[r2SCAN meta-GGA] Au₂Cu (I4/mmm): crystallographic density D_x = 16.26 g cm⁻³, average nearest-neighbor distance = 2.676 Å, lattice parameter a = 2.889 Å, cell parameter along the c axis = 11.20 Å, average nearest-neighbor distance at the 12-coordinate Cu site = 2.747 Å
[r2SCAN meta-GGA] Zn₄SSeTe₂ (Cm), +1.5% strain applied along the [010] axis (remark: without LO-TO splitting): top zone-centre optical mode = 296 1/cm
[r2SCAN meta-GGA] InB5P6 (R3): formation energy from the elements = -0.20 eV per atom
[r2SCAN meta-GGA] MgIn₂Se₄ (I-42m): atomic volume = 28.7 A^3/atom
[PBEsol+DMFT] NaRhO2 (R3m): maximum PM-phase persistent d-shell moment = 0.023 μ_B, largest instantaneous d-electron local moment = 0.990 μ_B
[GGA-PBEsol] NaSrBi (F-43m): formation energy from the elements = -0.69 eV per atom
[GGA-PBEsol] SrCa₂Te₃ (Immm): total (electronic + ionic) dielectric constant = 12.4
[GFN1-xTB (tight binding)] GeBi₂Se₄ (R-3m), pressure: 1.5 GPa: atomic volume = 23.3 A^3/atom
[DFT-LDA] Ti₆PdSb (Pm-3): electronic DOS in a window of about ±0.2 eV centered on the Fermi energy = 1.029 states/eV per atom
[GGA-PBEsol] SrLaZr₂O₆ (I-42m): formation energy from the elements = -3.30 eV per atom
[GGA-PBEsol] TaHfRu₆ (P4/mmm): electronic DOS in a window of about ±0.2 eV centered on the Fermi energy = 1.192 states/eV per atom, isotropic shear modulus μ (Hill approximation) = 114.1 GPa, modulus of elasticity (Hill average) = 301.1 GPa, elastic stiffness constant C11 = 377.1 GPa, elastic stiffness constant C12 = 229.7 GPa, elastic stiffness constant C13 = 227.8 GPa
[HSE03] Zr₂TiPd₂In₃ (Amm2): theoretical E_g = 0.00 eV
[MACE-MPA-0 (machine-learned potential)] BaTa₂O₆ (P4/mmm): atomic volume = 14.6 A^3/atom
[DFT-LDA] CaZn₃SeTeS₂ (Pmm2): effective mass of electrons = 0.19 m₀
[GGA-PBEsol] SrSnS₂ (Pm): crystallographic density D_x = 4.392 g cm⁻³, average nearest-neighbor distance = 2.764 Å, lattice parameter a = 4.189 Å, unit cell dimension b = 4.139 Å, cell parameter along the c axis = 5.899 Å, β angle of the conventional unit cell = 91.31 °
[PET-OMat-S (machine-learned potential)] Cs₂MoF₅ (P4/mmm), (001) plane strained biaxially by -1.5% (remark: not the ground state): lowest ω_opt(Γ) (< 0 if imaginary) = 40.75 1/cm
[GGA-PBEsol] CdSnS₂ (R-3m), in the unit cell of PbSnS₂ (remark: without LO-TO splitting): top zone-centre optical mode = 201 1/cm
[HSE06 hybrid DFT] TiMoSi₃C₅ (P3m1), (0001) plane strained biaxially by +2%: theoretical E_g = 0.00 eV
[MACE-MPA-0 (machine-learned potential)] HfAg₅ (P4/mmm): elastic stiffness constant C44 = 51.39 GPa, Hill-averaged Poisson ratio = 0.385, longitudinal wave speed c_L in a polycrystal = 3.301 km s⁻¹, transverse sound velocity v_t of the polycrystalline aggregate = 1.429 km s⁻¹, elastic-constant Debye temperature T_D = 181.1 K
[HSEsol] YO₂ (P-1): atomic volume = 13.0 A^3/atom [measured: YO2 (P21/c): volume = 17.16 Å³/atom (diffraction)]
[GGA-PBEsol] Ca₂La₄CoNi₃ (Cm), (001) plane strained biaxially by -2%: electronic DOS in a window of about ±0.2 eV centered on the Fermi energy = 0.837 states/eV per atom, strain energy = 5.500 meV/atom, average in-plane normal stress (+ tensile, − compressive) = -1.787 GPa
[DFT-LDA] W₂TiCuAl₈ (P312): electronic DOS in a window of about ±0.4 eV centered on the Fermi energy = 0.556 states/eV per atom
[SevenNet-0 (machine-learned potential)] Ca₂MgNP (P4/mmm): formation energy from the elements = -0.94 eV per atom
[GGA-PBEsol] AlSi₅Mo₂Ru₄ (I4/mmm): electronic DOS in a window of about ±0.4 eV centered on the Fermi energy = 0.525 states/eV per atom, isotropic shear modulus μ (Hill approximation) = 102.0 GPa, modulus of elasticity (Hill average) = 269.6 GPa, elastic stiffness constant C11 = 380.0 GPa, elastic stiffness constant C12 = 205.7 GPa, elastic stiffness constant C13 = 169.7 GPa
[r²SCAN+SOC] TaWTi₂C₄ (R3m): formation energy from the elements = -0.70 eV per atom
[r2SCAN meta-GGA] La₃AlO (Pm-3m), +2.25% shear deformation between [110] and [001]: intrinsic resistivity at 300 K = 23.4 μΩ·cm
[r2SCAN meta-GGA] Mg₄PbSiO₈ (P3m1): atomic volume = 11.5 A^3/atom
[AM05] YLaNi₄Ga₂ (P-6m2): electronic DOS in a window of about ±0.2 eV centered on the Fermi energy = 0.613 states/eV per atom
[GGA-PBEsol] Rb₂BeCdAs₂ (P-4m2): hole effective mass (harmonic mean over directions) = 0.372 m₀
[GGA-PBEsol] TiVSi₂ (P2/m): atomic volume = 13.4 A^3/atom
[BEEF-vdW] Zr₂Pd₄ZnAl (P-3m1): atomic volume = 17.6 A^3/atom
[r2SCAN meta-GGA] In2CCl2 (P-3m1) (remark: without LO-TO splitting): top zone-centre optical mode = 475 1/cm